Calculated properties

Crystal & Symmetry & System & Theory & Mean atomic volume [Å^3/atom] & experiment \\
\hline
Br₆In₂RbY & R3 & +0.8% biaxial strain in the (10-10) plane & r2SCAN & 39.6 & - \\
BaNb₄O₁₂Sr & P2/m & +1.2% biaxial strain in the (100) plane & PBEsol & 13.6 & - \\
chalcopyrite AgInTe₂ & - & at 3 GPa & MACE-MPA-0 (machine-learned potential) & 32.7 & AgInTe2 (I-42d) at ambient pressure: volume 33.02 Å³/atom (diffraction) \\
Nb₂PtS₁₀Sn₂ & P3̄m1 & - & r2SCAN+D3(BJ) & 20.7 & - \\
Ga₆InN₇ & R3m & - & MACE-MPA-0 (machine-learned potential) & 12.2 & - \\
FeIr₂Mg & Fm3̄m & - & SOGGA & 13.6 & - \\
PbW₃ & Pm3̄n & - & PBEsol & 17.1 & - \\
ZrNbPd12Sb2 & I4/mmm & - & PET-OMat-S (machine-learned potential) & 16.4 & - \\
MnFe5Ga4 & P4/mmm & - & PBEsol & 11.4 & - \\
Pb4HgTe5 & I4/mmm & -2% biaxial strain in the (001) plane & r2SCAN & 32.8 & - \\
C₅FeO₅ & C2/c & - & r2SCAN+rVV10 & 14.7 & volume 16.01 Å³/atom (diffraction) \\
Ag₂CdSe₃SiTe & Cm & at 1 GPa & MACE-MPA-0 (machine-learned potential) & 27.4 & - \\